Q: What does HSE06 give for KICl [Cm]?
A: The theoretical smallest direct gap is 2.983 eV, the GH is 2.63 GPa, the Young's modulus (Voigt–Reuss–Hill average) is 7.14 GPa, the Poisson's ratio νH in the Hill approximation is 0.356, the longitudinal wave velocity of the polycrystalline aggregate is 2.125 km/s and the transverse acoustic velocity vT in polycrystalline form is 1.004 km/s.

Task: estimate the HISS result for CsAcTeSe [R3m] (under uniaxial strain of -1% in the [11-20] direction).
Answer: theoretical smallest direct gap 3.243 eV

Task: estimate the optB86b-vdW result for Mg6S2Te3Se [P1].
Answer: theoretical smallest direct gap 2.242 eV

In experiments on GaN (zincblende, F-43m) at ambient pressure, the band gap is 3.3 eV (0 K).
Task: estimate the LDA result for beta-GaN (at 8 GPa).
Answer: theoretical smallest direct gap 2.183 eV

Task: estimate the HSE12 result for CaAl2TiO6 [R3].
Answer: theoretical smallest direct gap 5.506 eV

Task: estimate the r2SCAN result for Cs2PtH4 [I4/mmm].
Answer: theoretical smallest direct gap 2.973 eV

In experiments on InSb0.5As0.5 (alloy, zinc blende, F-43m), the band gap is 0.11 eV (film, 5 K, magneto-infrared transmission).
Q: What does HSE06 give for ordered InSb0.5As0.5 [I-42d]?
A: The theoretical smallest direct gap is 0.245 eV.

Q: What does r2SCAN give for ordered Sc0.5In0.25Ga0.25N [C2/m]?
A: The theoretical smallest direct gap is 2.242 eV.

Q: What does RS-DDH give for Ca6TiO8 [Fm-3m]?
A: The theoretical smallest direct gap is 6.200 eV.

Q: What does HSE06 give for Li4AgAu3S4 [C2/m]?
A: The theoretical smallest direct gap is 2.239 eV.

Task: estimate the PBEsol result for ordered Sr0.5Ca0.5ZrN2 [P4mm].
Answer: theoretical smallest direct gap 1.281 eV

When ZrO2 (tetragonal, P42/nmc) is measured, the smallest direct gap is 5.87 eV (film, nanostructure, 5 nm layers in Al2O3 nanolaminate, Al2O3 absorption subtracted, optical transmission and reflection).
Task: estimate the PBEsol0 result for t-ZrO2 (shear strain of +3% between the [100] and [001] directions).
Answer: theoretical smallest direct gap 6.500 eV

Task: estimate the evGW@r²SCAN result for CsAuICl [Cm].
Answer: theoretical smallest direct gap 7.272 eV

When Ga0.4Al0.6N (alloy, wurtzite, P63mc) is measured, the band gap is 4.72 eV (film, 295 K, optical transmission).
Task: estimate the evGW0@r²SCAN result for ordered Ga0.4Al0.6N [R3m] (biaxial ε∥ = -3.6%, (0001) plane).
Answer: theoretical smallest direct gap 4.795 eV

Q: What does r²SCAN+D3(BJ) give for FrAgCu2Se2 [C2/m] (biaxial ε∥ = +2%, (010) plane)?
A: The theoretical smallest direct gap is 1.767 eV.

Q: What does HSE06 give for MgCu2GeTe4 [I-42m] (+3% biaxial strain in the (001) plane)?
A: The theoretical smallest direct gap is 0.837 eV, the strain energy per atom is 8.440 meV/atom and the mean biaxial stress (tension positive) is 1.601 GPa.